Calculated properties

Formula, Space group, System, Functional, Remark, Result, experimental value
monoclinic ScInS₃, "P2₁/m, no. 11", "2D sheet, 1 layer", HSEsol, -, computed direct band gap 3.050 eV; hole effective mass (harmonic mean over directions) 0.440 m0, -
stannite Cu2HgSiTe4, I-42m, "Mn substituting for Si, 1 in 4", r2SCAN+rVV10, doubtful: it includes the strain energy of another functional's geometry, ΔE_sub -0.39 eV, -
orthorhombic BaZnInGa₂(100) surface, "Imm2, no. 44", 11.3 Å film, HSE06, -, vacuum work function 3.45 eV, -
R-Nb₂O₅(010) surface, -, 9.6 Å film, HSE06, -, computed direct band gap 3.750 eV, "bulk Nb2O5 (orthorhombic T-phase, Pbam): band gap 3.42 eV (powder, UV-vis spectroscopy)"
NaCd2InS4, I-42m, -, MS1, doubtful: it includes the strain energy of another functional's geometry, E_form -0.79 eV/atom, -
Ti6SnGePt, P-6, -, optB86b-vdW, doubtful: it includes the strain energy of another functional's geometry, enthalpy of mixing ΔH_mix from the P6̄2m end members Ti₆Ge₂Pt and Ti₆Sn₂Pt -5.397 meV per atom, -
tetragonal Ti₃Rh₂Pd(110) surface, "P4/mmm, no. 123", 8.2 Å film, r2SCAN+rVV10, -, surface formation energy 2.18 J/m², -
orthorhombic Li₄CuNBr₂(100) surface, "Immm, no. 71", 3.6 Å film, r2SCAN, -, computed direct band gap 1.957 eV, -
rhombohedral ZnInF₆(112̄0) surface, "R3̄, no. 148", 5.3 Å film, mTASK, -, electronic density of states near the Fermi level (within about 0.2 eV) 1.003 states/eV per atom, -
orthorhombic Y₂TaPt₄Ge₃, "C222, no. 21", "Fe_Pt (site 3 of 3), 1 in 12", r2SCAN, -, unit cell dimension a 5.832 Å; b lattice parameter 5.831 Å; c 10.83 Å; average distance from the dopant site to its 5 nearest neighbors 2.368 Å; lattice volume change on a per-atom basis -1.529 %, -
Cs2BaCd2S4, C2/m, -, r2SCAN, -, effective mass of electrons 0.32 m0, -
orthorhombic Zr₃TiO₈, "Cmmm, no. 65", "Bi_Zr (site 1 of 2), 1 in 6", r2SCAN, -, unit cell dimension a 6.823 Å; b lattice parameter 6.827 Å; c 6.440 Å; average distance from the dopant site to its 6 nearest neighbors 2.208 Å; lattice volume change on a per-atom basis 2.229 %, -
orthorhombic Nb₂Pd(100) surface, "Fmmm, no. 69", 3.6 Å film, r2SCAN, -, surface formation energy 2.41 J/m², -
tetragonal LaPd₄Se₂, "P4₂/mnm, no. 136", -, HISS, -, electronic density of states near the Fermi level (within about 0.4 eV) 0.341 states/eV per atom, -
Ti₂SnN, -, "film, in (112̄0) orientation,, about 8 Å thick (on the ordered crystal's own axes), with Pb for the outermost Sn", SOGGA, -, vacuum work function 3.53 eV, -
tetragonal Nb₁₄ZnSn, "P4/mmm, no. 123", "v_Nb⁰ (site 5 of 5), 32-atom cell, from the pure elements", PBEsol, -, ΔE_f 2.44 eV, -
Sr3CaIr2Au2In8, Cm, -, HSE06, -, electronic density of states near the Fermi level (within about 0.4 eV) 0.382 states/eV per atom; enthalpy of mixing ΔH_mix from the Amm2 end members Sr₂IrAuIn₄ and Ca₂IrAuIn₄ -0.130 meV per atom, -
orthorhombic Ni₄Cu₂Ag₂In₃Sn, "Imm2, no. 44", -, r2SCAN, -, mean atomic volume 17.3 A^3/atom, -
RbCN5O2, P1, "Ba substituting for Rb, 1 in 4", r2SCAN, -, unit cell dimension a 5.076 Å; b lattice parameter 6.280 Å; c 9.008 Å; average distance from the dopant site to its 8 nearest neighbors 2.918 Å; lattice volume change on a per-atom basis -3.064 %, -
LaCu2Zn2, I4/mmm, -, LDA, -, electronic density of states near the Fermi level (within about 0.4 eV) 0.657 states/eV per atom, -
cubic RhNi₃, "Pm3̄m, no. 221", -, PBEsol+DMFT, -, maximum long-time d-shell magnetic moment in the paramagnetic phase 0.247 μ_B; largest instantaneous d-electron local moment 1.223 μ_B; quasi-particle mass in units of the bare band mass 1.779, -
RhPt2Zn, R-3m, -, r2SCAN, -, magnetic moment per atom 0.34 μB/atom, -
CaOBr, -, 2D sheet, HISS, -, ionisation energy 8.77 eV, -
tetragonal Ni₄CuAl₃, "P4/mmm, no. 123", -, LDA, -, electronic density of states near the Fermi level (within about 0.2 eV) 0.468 states/eV per atom, -
HfCo5, F-43m, "neutral Co-on-Hf antisite, 24-atom cell, Co-rich", MACE-MPA-0 (machine-learned potential), -, ΔE_f 1.33 eV, -
Ca2Pt3ZnSi4, P-4m2, "neutral Si vacancy (site 3 of 3), 40-atom cell", OFR2, -, electronic density of states near the Fermi level (within about 0.4 eV) 0.380 states/eV per atom, -
cubic Sc₆Al₂CO, "Fm3̄m, no. 225", "v_Sc⁰, 30-atom cell, from the pure elements", vdW-DF3-opt1, doubtful: it includes the strain energy of another functional's geometry, ΔE_f 2.95 eV, -
Sr2NiPt5Ga8, Imma, far pair, r2SCAN+rVV10, -, electronic density of states near the Fermi level (within about 0.4 eV) 0.403 states/eV per atom; pair interaction energy (negative = attractive) -0.036 eV, -
Co3Si, P63/mmc, "Ru substituting for Si, 1 in 6", HSE06, -, ΔE_sub 3.11 eV, -
Pd8Cu3, C2/m, "Co substituting for Cu (next to 1 Cu and 11 Pd), 1 in 9", PBEsol, -, electronic density of states near the Fermi level (within about 0.4 eV) 1.253 states/eV per atom; near-E_F spin polarization -13.36 %; total magnetization of the cell 5.347 μ_B; largest local magnetic moment (spin contribution) 2.165 μ_B, -
BaCa2P2, P-3m1, -, PET-MAD-S 1.6 (machine-learned potential), -, mean atomic volume 30.9 A^3/atom, -
Ge2PtS2Te2, C2/m, -, PET-OMAD-S+D3(BJ) (machine-learned potential), doubtful: it relaxed to a cell whose proportions differ from the given one's by over 8%, Voigt–Reuss–Hill shear modulus 29.61 GPa; Hill Young's modulus E_H 74.05 GPa; polycrystalline Poisson's ratio ν (Hill average) 0.250, -